Simulation summary

Task: estimate the WC result for the Co_Cu defect (site 2 of 2) in Cu2NiSnO4 (space group P2/m) (6.25% Co doping).
Answer: net spin moment of the cell 18 μB and largest spin moment on one atom 2.010 μB

Experiment gives Mn2CoSb (F-43m) a saturation moment per atom of 0.98 μB (polycrystal, 5 K, SQUID).
Task: estimate the GGA-PBEsol result for Mn2CoSb (space group F-43m).
Answer: magnetic moment 1.00 μB/atom

Q: What does GGA-PBEsol give for the Pt_Ti defect (8-fold site) in Ti5Ge3 (space group P6_3/mcm) (1/20 substitution)?
A: The substitution energy is 0.86 eV.

Task: estimate the r2SCAN+D4 result for Si substituting for N in InGaNSb (space group Pmn21) (1 in 8).
Answer: density of states within about 0.4 eV of the Fermi level 0.097 states/eV per atom

Task: estimate the r2SCAN meta-GGA result for P substituting for Se (site 1 of 3) in CdHgSeTe (space group P3m1) (1 in 9).
Answer: substitution energy 1.49 eV

Q: What does r2SCAN meta-GGA give for Lu3Se2S2 (space group P-1)?
A: The volume is 23.6 Å³/atom.

Task: estimate the PET-MAD-S 1.6 (machine-learned potential) result for the v_Au^0 defect (site 5 of 5) in Au12Ag3Ga (space group P4/mmm) (pure-element reservoirs, 32-atom supercell).
Answer: formation energy 0.28 eV

Q: What does r2SCAN meta-GGA give for a (110)-oriented surface of NbIr4Al5 (space group P4/mmm) (4.2 Å thick layer)?
A: The surface energy is 2.18 J/m2.